Computed values

According to DFT-PBEsol, GeSi3 in P3m1 (-1.5% uniaxial strain along [0001]) has a stiffness matrix element C33 of 210.2 GPa, a stiffness matrix element C44 of 45.94 GPa, a ΔE vs. the undeformed cell of 2.833 meV/atom, a uniaxial stress (+ tensile, − compressive) of -2.945 GPa, a Poisson's ratio (Voigt–Reuss–Hill average) of 0.235 and a polycrystalline P-wave velocity of 7.300 km s⁻¹.
According to DFT (LDA), CdInGaTe4 in I-4 has a stiffness matrix element C33 of 49.88 GPa, a stiffness matrix element C44 of 24.76 GPa, a frequency of the highest optical mode at Γ in the computed cell of 218.9 1/cm, a Poisson's ratio (Voigt–Reuss–Hill average) of 0.274, a polycrystalline P-wave velocity of 3.139 km s⁻¹ and a transverse sound velocity v_t of the polycrystalline aggregate of 1.751 km s⁻¹.
According to DFT-PBEsol, rutile SnO2 in P42/mnm ((001) in-plane biaxial strain of -2%) has a stiffness matrix element C33 of 409.0 GPa, a stiffness matrix element C44 of 97.81 GPa, a ΔE vs. the undeformed cell of 9.581 meV/atom, a mean in-plane stress σ_∥ (positive = tensile) of -6.111 GPa and a Poisson's ratio (Voigt–Reuss–Hill average) of 0.321. Measurements on unstrained SnO2 (P42/mnm) find a C33 of 449.6 GPa (single crystal) and a Poisson's ratio of 0.29 (single crystal, Voigt-Reuss-Hill average of ultrasonic elastic constants). Measurements on unstrained SnO2 (cassiterite (rutile structure), P42/mnm) find a C44 of 103.1 GPa (298 K).
At the DFT-PBEsol level, AlZrHfN3 in I4mm shows a stiffness matrix element C33 of 506.0 GPa, a stiffness matrix element C44 of 174.3 GPa, a Drude ħω_p (rms average over x, y and z) of 5.510 eV, an intraband plasma frequency ω_p (E ∥ ab) of 6.600 eV, a ħω_p,c of 1.987 eV and an orientationally averaged ρλ figure of merit of 13.55 10⁻¹⁶ Ω m².
According to DFT-PBEsol, ordered Sc0.75Al0.25N in I4/mmm has a stiffness matrix element C33 of 431.1 GPa, a stiffness matrix element C44 of 179.8 GPa, a Poisson's ratio (Voigt–Reuss–Hill average) of 0.199, a polycrystalline P-wave velocity of 10.13 km s⁻¹, a transverse sound velocity v_t of the polycrystalline aggregate of 6.215 km s⁻¹ and a Debye temperature Θ_D from the average sound velocity of 930.3 K.
According to DFT-PBEsol, TaVWC2 in R3m has a stiffness matrix element C33 of 492.9 GPa, a stiffness matrix element C44 of 163.4 GPa, a Drude ħω_p (rms average over x, y and z) of 5.594 eV, an intraband plasma frequency ω_p (E ∥ ab) of 5.092 eV, a ħω_p,c of 6.483 eV and an orientationally averaged ρλ figure of merit of 7.900 10⁻¹⁶ Ω m².
At the DFT-PBEsol level, 1T-NbTe2 in P-3m1 shows a stiffness matrix element C33 of 39.54 GPa, a stiffness matrix element C44 of 25.52 GPa, a Poisson's ratio (Voigt–Reuss–Hill average) of 0.204, a polycrystalline P-wave velocity of 3.260 km s⁻¹, a transverse sound velocity v_t of the polycrystalline aggregate of 1.988 km s⁻¹ and a Debye temperature Θ_D from the average sound velocity of 222.4 K.
According to DFT-PBEsol, ordered Mg0.5Cd0.5Te in P3m1 has a stiffness matrix element C33 of 62.99 GPa, a stiffness matrix element C44 of 10.39 GPa, a Poisson's ratio (Voigt–Reuss–Hill average) of 0.357, a polycrystalline P-wave velocity of 3.384 km s⁻¹, a transverse sound velocity v_t of the polycrystalline aggregate of 1.595 km s⁻¹ and a Debye temperature Θ_D from the average sound velocity of 165.3 K.